Computed values

When TbTe2 in P4/nmm (+2.25% biaxial strain in the (001) plane) is calculated with DFT-PBEsol, the mean atomic volume is 29.1 Å^3/atom. Experimentally, unstrained Gd2O3 (Ia-3) has a volume of 15.70 Å³/atom (diffraction). We ran DFT-PBEsol on monoclinic Gd2O3 in C2/m (-2.4% biaxial strain in the (001) plane) and found that its mean atomic volume is 13.7 Å^3/atom. When Ir (Fm-3m) is measured, the volume is 14.15 Å³/atom (diffraction). When Ir is calculated with DFT (LDA), the mean atomic volume is 13.8 Å^3/atom. When ordered Ge0.5Sn0.5O2 in #216 is calculated with SevenNet-l3i5 (machine-learned potential), the mean atomic volume is 25.2 Å^3/atom. When Ti2CN in #123 (-1% uniaxial strain along [100]) is calculated with GFN1-xTB (tight binding), the mean atomic volume is 9.5 Å^3/atom. We ran CHGNet 0.3.0 (machine-learned potential) on GaAl2P3 in #8 (+1.5% uniaxial strain along [001]) and found that its mean atomic volume is 21.0 Å^3/atom. We ran DFT-PBEsol on SnSi7 in P-43m and found that its mean atomic volume is 21.6 Å^3/atom. In the lab, Ti (P63/mmc) shows a volume of 17.64 Å³/atom (diffraction). We ran GFN1-xTB (tight binding) on alpha-Ti and found that its mean atomic volume is 18.3 Å^3/atom.